Compound & Symmetry & System & Functional & Remark & Result & experiment \\
\hline
TaPd2Zn & P4/mmm & - & HISS & doubtful & mean Fermi velocity 7.204 10⁵ m/s & - \\
BaSbSi & P-6m2 & on the lattice of BaGeSi & HSE06 & doubtful & mean Fermi velocity 7.266 10⁵ m/s & - \\
ZnCuAg2 & P4mm & fixed Ir2CuZn cell & r2SCAN+rVV10 & doubtful & mean Fermi velocity 11.13 10⁵ m/s & - \\
ZnIr2Zr & P4/mmm & - & vdW-DF2 & doubtful & mean Fermi velocity 5.394 10⁵ m/s & - \\
MoSi2 & P4/mmm & - & HSE06 & doubtful & mean Fermi velocity 7.346 10⁵ m/s & - \\
alpha-Ta2C & P-3m1 & +1.6% biaxial strain in the (11-20) plane, other dimensions held & PBEsol & doubtful & mean Fermi velocity 3.906 10⁵ m/s & - \\
NiCuY2 & P4/mmm & - & HSE12 & doubtful & mean Fermi velocity 6.481 10⁵ m/s & - \\
AlAgAu2 & P4/mmm & - & r2SCAN+D3(BJ) & doubtful & mean Fermi velocity 10.20 10⁵ m/s & - \\
AlZnTa2 & I4/mmm & - & LDA & doubtful & mean Fermi velocity 4.969 10⁵ m/s & - \\
CuNb & Cmcm & - & LDA & doubtful & mean Fermi velocity 4.108 10⁵ m/s & - \\
ZnCu2Hf & P4/mmm & fixed HfIr2Zn cell & r2SCAN+SOC & doubtful & mean Fermi velocity 3.893 10⁵ m/s & - \\
CuNiScLa & Amm2 & fixed LaYNiCu cell & PBEsol & doubtful & mean Fermi velocity 2.888 10⁵ m/s & - \\
PtAu2Zn & P4/mmm & on the lattice of NiAu2Zn & WC & doubtful & mean Fermi velocity 7.206 10⁵ m/s & - \\
MgLi & P-6m2 & - & AM05 & doubtful & mean Fermi velocity 8.266 10⁵ m/s & - \\
bcc vanadium & - & -0.75% axial strain in the [111] direction & r2SCAN+rVV10 & - & mean Fermi velocity 4.151 10⁵ m/s; Drude plasma energy (mean over directions) 8.253 eV; Drude plasma energy (in the basal plane) 8.252 eV; Drude plasma energy (along c) 8.255 eV; resistivity times mean free path, ρλ (mean over directions) 3.514 10⁻¹⁶ Ω m²; resistivity times mean free path, ρλ (in the basal plane) 3.505 10⁻¹⁶ Ω m² & unstrained V (Im-3m): plasma energy 5.16 eV (Drude fit by eye to infrared optical constants), plasma energy 5.29 eV (from infrared Drude fit, optical) \\
BiHgP & P3m1 & - & LDA (VWN) & doubtful & mean Fermi velocity 8.299 10⁵ m/s & - \\
SnAuMg2 & P4/mmm & - & r2SCAN+SOC & - & mean Fermi velocity 11.34 10⁵ m/s & - \\
AgCd & I41/amd & - & HSE12s & doubtful & mean Fermi velocity 13.96 10⁵ m/s & - \\
CuLa2Si & Pmmm & - & HSE06 & doubtful & mean Fermi velocity 4.507 10⁵ m/s & - \\
Au2MgSc & P4/mmm & - & MS-B86bl & doubtful & mean Fermi velocity 6.766 10⁵ m/s & - \\
Hf2ZrRh & P4/mmm & - & LDA & doubtful & mean Fermi velocity 3.303 10⁵ m/s & - \\
ZnSbAs2 & Cm & - & SG4 & doubtful & mean Fermi velocity 7.440 10⁵ m/s & - \\
RuLiZn2 & Fm-3m & - & HSE06 & doubtful & mean Fermi velocity 6.281 10⁵ m/s & - \\
TaMoW2 & Fm-3m & - & PBEsol+SOC & - & mean Fermi velocity 7.471 10⁵ m/s & - \\
TeS & P63/mmc & - & r2SCAN & doubtful & mean Fermi velocity 6.642 10⁵ m/s & - \\
AlCuMg & I4mm & fixed MgZnAl cell & MS-B86bl & doubtful & mean Fermi velocity 9.847 10⁵ m/s & - \\
tantalum trialuminide & P4/mmm & - & HSE06 & - & mean Fermi velocity 7.616 10⁵ m/s & - \\
β-zirconium monosilicide & Cmcm & ε_biax = +3% in the (010) plane, all other strains zero & OFR2 & doubtful & mean Fermi velocity 3.993 10⁵ m/s & - \\
NiAs-type ScTe & P63/mmc & - & r2SCAN & doubtful & mean Fermi velocity 2.993 10⁵ m/s & - \\
L10 FeNi & P4/mmm & -1.5% axial strain in the [100] direction & WC & doubtful & mean Fermi velocity 4.429 10⁵ m/s & - \\
BiSbAs2 & R3m & -0.5% uniaxial strain along [1-100] & LDA & doubtful & mean Fermi velocity 5.429 10⁵ m/s & - \\
CuMgCa & I4mm & - & LDA & - & mean Fermi velocity 5.304 10⁵ m/s & - \\